Computed values

When BiPd14Pt (space group No. 38) is calculated with r²SCAN, the a-axis lattice constant is 9.134 Å, the cell length b is 5.651 Å and the c is 9.613 Å.

We ran HISS on Al8Ni6Zn (space group No. 148) and found that its average DOS within approximately ±0.4 eV of the Fermi level is 0.221 states/eV per atom.

We ran HSE on the (100) surface plane of K2O4PTl (space group No. 44) (14.2-Å-thick slab) and found that its theoretical direct gap Eg,dir is 3.618 eV.

We ran HSE on AsIn2PS6 (space group No. 44) and found that its volume per atom is 26.8 Å³/atom.

We ran BEEF-vdW on a neutral vacant indium site (site 3 of 5) in GaIn5N6 (space group No. 8) (36 atoms per supercell) and found that its cell spin magnetic moment is 3.001 μB and its largest atomic spin magnetic moment is 0.517 μB.

When a neutral vacant molybdenum site in MoPd4 (space group No. 166) (35-atom simulation cell, Pd-rich chemical potentials) is calculated with PET-OMat-S (machine-learned potential), the energy of formation is 1.30 eV.

We ran HSE06+D3 on a two-dimensional (2D) nanosheet of S2Se4Sn2Zr (space group No. 12) (1L) and found that its average nearest-neighbor distance is 2.631 Å, its z_max − z_min of the atomic positions is 3.218 Å, its a-axis lattice constant is 3.744 Å and its cell length b is 19.57 Å.

When oxygen-site phosphorus (site 2 of 4) in mullite-type Al4Bi2O9 (on 1 of 18 sublattice sites) is calculated with HSE (remark: doubtful: a hybrid seldom loses a moment, so this one has probably kept a false state from its start), the theoretical max. energy gap near EF is 2.020 eV, the theoretical energy of the lowest unoccupied state relative to the highest occupied state is 0.000 eV, the cell spin magnetic moment is 0.000 μB and the largest atomic spin magnetic moment is 0.000 μB.

When Ag2Ga9Mg3 (space group No. 12) is calculated with N12 (remark: doubtful), the average DOS within approximately ±0.4 eV of the Fermi level is 0.292 states/eV per atom.

We ran rVV10 on the (101) surface plane of CuSb2U (space group No. 129) (11.7-Å-thick slab) and found that its magnetic moment per atom is 0.60 μB/atom.

When Al7F2Ga7O12 (space group No. 2) (middle impurity pair) is calculated with GGA-PBEsol, the average DOS within approximately ±0.4 eV of the Fermi level is 0.097 states/eV per atom.

When niobium-site zirconium in B6Nb2TiV2 (space group No. 65) (on 1 of 8 sublattice sites) is calculated with r2SCAN+SOC, the average DOS within approximately ±0.4 eV of the Fermi level is 0.236 states/eV per atom.

When platinum-site niobium (site 1 of 2) in Pt3Se8Sn (space group No. 164) (on 1 of 9 sublattice sites) is calculated with r2SCAN+D3(BJ), the average DOS within approximately ±0.4 eV of the Fermi level is 0.173 states/eV per atom.

When zinc-site gallium in ZnSiO3 (zinc metasilicate) (space group No. 160) (on 1 of 7 sublattice sites) is calculated with GGA-PBEsol (remark: doubtful), the substitution energy is -0.04 eV.

We ran GGA-PBEsol on Mn substituting for Al (next to 6 Al and 8 Ru) in Ru2Al3 (space group I4/mmm) (1 in 15) and found that its average DOS within approximately ±0.4 eV of the Fermi level is 0.345 states/eV per atom, its spin polarization near the Fermi level is 1.40 %, its cell spin magnetic moment is 2.703 μB and its largest atomic spin magnetic moment is 2.829 μB.

We ran r2SCAN+SOC on the (100) surface plane of BaPdSr3 (space group No. 107) (12.1-Å-thick slab) (remark: doubtful: it includes the strain energy of another functional's geometry) and found that its γ_surf is 0.39 J m-2.

We ran r2SCAN+D3(BJ) on Nb2S5Te3V2 (space group No. 6) and found that its mass density is 5.197 g/cm3, its average nearest-neighbor distance is 2.488 Å, its a-axis lattice constant is 5.849 Å, its cell length b is 3.384 Å, its c is 13.43 Å and its β (conventional cell) is 92.55 °.

When the (110) surface plane of Si2C (disilicon carbide) (space group No. 141) (5.7-Å-thick slab) is calculated with HSE03, the average DOS within approximately ±0.2 eV of the Fermi level is 0.307 states/eV per atom.

When As8Cd3Si4Zn (space group No. 5) is calculated with r²SCAN, the electron band mass is 0.10 mₑ.

When Pb2SSnTe2 (space group No. 156) is calculated with r²SCAN, the volume per atom is 31.4 Å³/atom.

When the (11-20) surface plane of AsBaTl (space group No. 156) (6.9-Å-thick slab) is calculated with optB88-vdW, the valence band maximum below the vacuum level is 3.59 eV.

We ran r²SCAN on a neutral vacant rubidium site in As2Cd2KRb (space group No. 164) (24 atoms per supercell) and found that its theoretical max. energy gap near EF is 0.296 eV and its theoretical energy of the lowest unoccupied state relative to the highest occupied state is 0.000 eV.

When oxygen-site selenium (2-fold site) in Ba3CaGe2O8 (space group No. 164) (on 1 of 16 sublattice sites) is calculated with r²SCAN, the theoretical max. energy gap near EF is 4.138 eV and the theoretical energy of the lowest unoccupied state relative to the highest occupied state is 4.138 eV.

When neutral silver on the selenium site in AgGaSe2 (silver gallium diselenide) (space group No. 115) (32 atoms per supercell) is calculated with HSE, the theoretical max. energy gap near EF is 0.443 eV and the theoretical energy of the lowest unoccupied state relative to the highest occupied state is 0.000 eV. When undoped AgGaSe2 (I-42d) is measured, the band gap is 1.7 eV (optical absorption edge).

When the (110) surface of Rb2IrO2F4 (space group C2/m) (5.2 Å film) is calculated with GGA-PBEsol, the magnetic moment per atom is 0.11 μB/atom.

We ran MACE-MPA-0 (machine-learned potential) on the (101) surface plane of As2PdY (space group No. 129) (11.1-Å-thick slab) (remark: doubtful: the cells may differ in a second way, such as a distortion that only some of them made, so their differences needn't come from the stated change) and found that its γ_surf is 0.84 J m-2.

We ran GGA-PBEsol on Sn2GeSi2 (space group Imm2) and found that its average DOS within approximately ±0.4 eV of the Fermi level is 0.101 states/eV per atom.

We ran HLE16 on tungsten-site lutetium in ZnWO4 (zinc tungstate) (space group No. 13) (on 1 of 4 sublattice sites) and found that its cell spin magnetic moment is 3.001 μB and its largest atomic spin magnetic moment is 0.793 μB.

When Co3In (space group No. 221) is calculated with GGA-PBEsol, the average DOS within approximately ±0.4 eV of the Fermi level is 1.580 states/eV per atom, the spin polarization near the Fermi level is -78.17 % and the largest atomic spin magnetic moment is 1.371 μB.

We ran mBEEF on Bi substituting for As in β-As2Te3 (space group R-3m) (1 in 14) (remark: doubtful: it includes the strain energy of another functional's geometry) and found that its substitution energy is -0.34 eV.

We ran r2SCAN+rVV10 on AsPSr2Zn (space group No. 11) and found that its formation energy is -1.08 eV per atom.

When strontium-site zirconium (9-fold site) in n = 3 Ruddlesden–Popper O10Sr4Ti3 (12.5% Zr substitution) is calculated with DD-r2SCANH (remark: doubtful: the moment doesn't fit the electron count, so bands are partly filled on this k-mesh), the theoretical max. energy gap near EF is 3.171 eV, the theoretical energy of the lowest unoccupied state relative to the highest occupied state is 0.000 eV, the cell spin magnetic moment is 1.5 μB and the largest atomic spin magnetic moment is 0.368 μB. In the lab, O10Sr4Ti3 (I4/mmm) shows a band gap of 3.39 eV (film, 49.3 nm, in the basal plane, ellipsometry and reflectivity).